DFT results

formula  space group  case  method  remark  computed band gap [eV]  experiment
GaAl3N4  P3m1  +2.4% uniaxial strain along [0001], other dimensions held  TASK  -  4.44  GaAl3N4 (alloy, P63mc): band gap = 5.2 eV (film, doped, 295 K, photoluminescence)
orthorhombic Ra4TeSeF4  #65  -  sX-LDA  -  3.16  -
Mg3Er  Fm-3m  -  hybrid DFT (HSE06)  -  0.00  -
orthorhombic ordered Sn0.5Ge0.25Si0.25  #25  at 2 GPa  hybrid DFT (HSE06)  -  0.00  -
tetragonal Mn4Pt3Ni  #123  -  HISS  -  0.00  -
SiCO4  P1  -  hybrid DFT (HSE06)  -  8.32  -
hexagonal Sr2NiCuSb2  #187  (0001) biaxial strain, ε = -1.2%  HISS+SOC  -  0.00  -
NbPd2Zn  I4/mmm  -  DFT (LDA)  -  0.00  -
rhombohedral Y4Te3  #166  -  hybrid DFT (HSE06)  -  0.00  -
Ag2ZnSnS2Se2  Fmm2  -  hybrid DFT (HSE06)  -  0.92  -
rhombohedral VAlO3  #148  -  hybrid DFT (HSE06)  doubtful  2.42  -
rhombohedral CdSiF6  #148  (10-10) biaxial strain, ε = +2%  DD-PBE0  -  11.47  -
Al3BP3As  Pmm2  -  DFT (r2SCAN)  -  0.89  -
half-Heusler ZrCoBi  -  -  GW (G₀W₀@HSE06)  -  1.30  -
trigonal Cu3PO4  #164  -  HISS+SOC  -  2.62  -
orthorhombic Li2VI3F  #71  -  HSEsol  -  2.27  -
monoclinic MgZn5SSe5  #6  -  DD-r2SCANH  -  3.13  -
orthorhombic ordered InP0.75As0.25  #25  -  sX-LDA  -  0.78  -
trigonal BaCaAg2As2  #164  (11-20) biaxial strain, ε = -1%  revPBE0+SOC  -  1.08  -
YAlN2  P3m1  -3% uniaxial strain along [1-100]  GW (G₀W₀@r2SCAN)  -  2.73  -
tetragonal ordered Sn0.1Ge0.3Si0.6  #119  -  LAK  -  0.83  -
triclinic In3GaSe4I4  #1  -  r2SCAN+D3(BJ)  -  1.60  -
monoclinic NbPtPd4  #10  -  DFT (LDA)  -  0.00  -
monoclinic In4N2PAs  #6  +2.25% shear, axes [010] and [001]  hybrid DFT (HSE06)  -  0.00  -
BaSrMnWO6  F-43m  -  TASK  -  1.36  -
tetragonal CuScTe2  #122  -  HISS  -  2.18  -
cubic WRu2Li  #225  in the unit cell of WRu2Zn  hybrid DFT (HSE06)  -  0.00  -
monoclinic ordered Al1.75In0.25O3  #6  -  r2SCAN+rVV10  -  3.36  -
CsNaMg2Sb2  P-3m1  on the lattice of CsNaCd2Sb2  hybrid DFT (HSE06)  -  1.65  -
hexagonal TaTiGe  #189  -  DFT (r2SCAN)  -  0.00  -
trigonal TiSn3S3Se5  #156  -  HSE03  -  0.85  -
orthorhombic Cs2AgTaSe4  #70  +2% uniaxial deformation along [010]  sX-LDA  -  2.62  -